First-principles data

AlBAs2 (P-4m2, #115) by PET-OMAD-S (machine-learned potential) => θD from elastic constants 440.0 K
half-Heusler YNiSb by PET-OMat-S (machine-learned potential) => average volume per atom 21 Å³/atom; vs lab value: volume 20.96 Å³/atom (diffraction)
ZrIr3 (P63/mmc) by r2SCAN => ΔHf -0.7 eV atom⁻¹
Ge3C (P-4m2, #115) by SCAN => density of electronic states g(E) within roughly 0.2 eV on either side of the Fermi level 0.068 states/eV per atom
rock-salt rubidium iodide (Fm-3m, #225) by PET-OMAD-S (machine-learned potential) => polycrystalline P-wave velocity 2.202 km s⁻¹, polycrystalline transverse sound velocity 1.169 km s⁻¹, θD from elastic constants 106.6 K; vs lab value: longitudinal speed of sound 2.245 km/s (298 K), transverse speed of sound 1.198 km/s (298 K), Debye temperature 103 K (0 K)
molybdenum phosphide (MoP) (I4_1md, #109), in the TaP lattice by PBEsol => lowest ω_opt(Γ) (< 0 if imaginary) 135.3 1/cm
wurtzite boron phosphide, at p = 3 GPa by vdW-DF-cx => lowest ω_opt(Γ) (< 0 if imaginary) 203.5 1/cm
calcium chloride (CaCl2) (Fm-3m, #225) by PBE+D3(BJ) => GH 14.60 GPa, aggregate Young's modulus Y (VRH) 39.32 GPa, elastic stiffness constant C11 94.68 GPa, elastic stiffness constant C12 16.82 GPa, elastic stiffness constant C44 6.49 GPa